{"compound": "YCa2Se3", "space_group": "#12", "method": "N12", "electronic density of states near the Fermi level (within about 0.4 eV) [states/eV per atom]": 0.247}
{"compound": "La4Ni3O8", "space_group": "I4/mmm", "method": "MGGAC", "electronic density of states near the Fermi level (within about 0.4 eV) [states/eV per atom]": 0.164, "near-EF spin polarization [%]": -27.34, "largest atomic spin magnetic moment [μB]": 0.747}
{"compound": "TaVCu6Zn4", "space_group": "I4/mmm", "system": "at 10 GPa", "method": "r²SCAN", "electronic density of states near the Fermi level (within about 0.4 eV) [states/eV per atom]": 0.454}
{"compound": "SnCdSc", "space_group": "#63", "method": "optPBE-vdW", "electronic density of states near the Fermi level (within about 0.4 eV) [states/eV per atom]": 0.546}
{"compound": "SnSO", "space_group": "#18", "method": "SCAN+rVV10", "electronic density of states near the Fermi level (within about 0.4 eV) [states/eV per atom]": 0.063}
{"compound": "AlCoRhNi", "space_group": "Pmmm", "method": "GGA-PBEsol", "electronic density of states near the Fermi level (within about 0.4 eV) [states/eV per atom]": 1.289, "near-EF spin polarization [%]": -40.01, "ω_max(Γ) of the simulation cell [cm^-1]": 359.9, "largest atomic spin magnetic moment [μB]": 1.423}
{"compound": "ordered Hf2Se0.5S0.5", "space_group": "#38", "method": "r²SCAN", "electronic density of states near the Fermi level (within about 0.4 eV) [states/eV per atom]": 0.423}
{"compound": "Ca2PdPt3", "space_group": "R-3m", "method": "DFT-LDA", "electronic density of states near the Fermi level (within about 0.4 eV) [states/eV per atom]": 0.570}
{"compound": "MnRu2Sn", "space_group": "P4/mmm", "method": "AM05", "electronic density of states near the Fermi level (within about 0.4 eV) [states/eV per atom]": 0.538, "near-EF spin polarization [%]": 48.56, "largest atomic spin magnetic moment [μB]": 3.216, "experiment": "MnRu2Sn (Fm-3m): ordered moment = 3.4 μB (for Mn, 15 K, neutron powder diffraction)"}
{"compound": "ScLu3B8", "space_group": "#191", "method": "r²SCAN", "electronic density of states near the Fermi level (within about 0.4 eV) [states/eV per atom]": 0.262}
{"compound": "Ta2As3P", "space_group": "P1", "method": "r²SCAN", "electronic density of states near the Fermi level (within about 0.4 eV) [states/eV per atom]": 0.105, "ω_max(Γ) of the simulation cell [cm^-1]": 365.9, "mixing energy relative to TaP2 and TaAs2 in the C2/m structure [meV per atom]": 9.238}
{"compound": "WAlS4", "space_group": "Cmmm", "method": "WC", "electronic density of states near the Fermi level (within about 0.4 eV) [states/eV per atom]": 0.536}